Calculated properties

formula & space group & system & experiment & functional & remark & mean atomic volume [Å³ per atom] \\
\hline
NiCrPO5 & C2/c, No. 15 & - & - & PBE+U & - & 11.1 \\
MgZnO2 & P3m1, No. 156 & at p = 4 GPa & - & PBEsol & - & 11.5 \\
CdZnO2 & P-4m2, No. 115 & biaxially strained by -1% in the (100) plane & - & PBE & - & 14.4 \\
Hf4Si3Ge & P2/m, No. 10 & - & - & PBE & - & 18.1 \\
In2Al4NSb5 & P3m1 & at 1.5 GPa & - & PBEsol & - & 26.9 \\
HfZrTiN3 & Imm2, No. 44 & biaxially strained by -2% in the (001) plane & - & PBE & - & 10.9 \\
ScYAl2O6 & P-3m1, No. 164 & - & - & MACE-MPA-0+D3(BJ) (machine-learned potential) & - & 11.1 \\
SnSi3Ge4 & P3m1, No. 156 & biaxially strained by -0.5% in the (11-20) plane & - & GFN1-xTB (tight binding) & - & 24.2 \\
Mg2Hg2STe3 & Pmm2, No. 25 & - & - & r2SCAN & - & 31.8 \\
cubic spinel In2ZnO4 & - & - & - & PBE & - & 13.3 \\
B2NP & P-6m2, No. 187 & - & - & GFN1-xTB (tight binding) & doubtful: it relaxed to a cell whose proportions differ from the given one's by over 8% & 13.0 \\
TaSnS2 & P63/mmc, No. 194 & biaxially strained by +2% in the (0001) plane & unstrained TaSnS2 (P63/mmc): volume 20.49 Å³/atom (diffraction) & r2SCAN & - & 21.7 \\